Calculated properties

GaV4S8 (#216) by RPBE => bulk modulus K 65 GPa; vs measured: bulk modulus = 116.3 GPa (single crystal, 295 K, single-crystal synchrotron X-ray diffraction in a diamond anvil cell)
Rb4Ge(P2S6)2 (#15) by r²SCAN => average volume per atom 28 Å³ per atom; vs measured: volume = 27.35 Å³/atom (293 K, diffraction)
Tb3Fe5O12 (Ia-3d) by PBE+D3 (remark: 4f levels left out) => theoretical band-gap energy 0.6 eV
cubic CsPbCl3 (#221) by B3LYP => effective isotropic shear modulus μ 9.17 GPa, Young's modulus of a randomly oriented polycrystal 24.0 GPa, orientation-averaged Poisson's ratio 0.308, second-order elastic constant C11 46.0 GPa, second-order elastic constant C12 8.2 GPa, second-order elastic constant C13 8.2 GPa; vs measured: shear modulus = 5.67 GPa (cubic perovskite, single crystal, 323 K, isotropic Hill average from single-crystal elastic constants, ultrasonic pulse), Poisson's ratio = 0.373 (cubic perovskite, single crystal, 323 K, isotropic Hill average from single-crystal elastic constants, ultrasonic pulse)
α-MoO3 (Pnma) by GGA-PBE (remark: it relaxed far from the starting structure) => theoretical band-gap energy 2.0 eV; vs measured: band gap = 2.9 eV (crystalline)
wurtzite ZnS by GGA-PBEsol (remark: of the electrons alone, at long wavelengths) => refractive index (RI) 2.45, birefringence 0.0256; vs measured: ZnS (cubic, F-43m): refractive index = 2.3 (at 1060 nm, 298 K); ZnS (wurtzite, P63mc): size of the birefringence = 0.004 (single crystal, at 1400 nm)
HoFeO3 (#62) by RPBE (remark: in its own antiferromagnetic order; 4f moments left out) => net spin moment 0.0 Bohr magnetons per atom; vs measured: saturation moment per atom = 0.0082 μB (orthoferrite, in a saturating field, weak ferromagnetic moment of canted antiferromagnet)
K2Sn2S5 (#15) by r2SCAN, corrected for spin-orbit coupling => E_f -0.9 eV/atom